Simulation summary

Formula; Space group; Theory; V/N [Å^3/atom]; lab value
CF₄; #15; LDA; 10.2; volume = 13.32 Å³/atom (diffraction)